DFT results

trigonal cadmium metaphosphate in #162, constrained to the CdAs2O6 lattice
functional: HSE
theoretical energy gap: 4.23 eV

AuCu3-type ScGa3
functional: DFT-LDA
theoretical energy gap: 0.00 eV
expt.: band gap = 0 eV (a metal, no gap)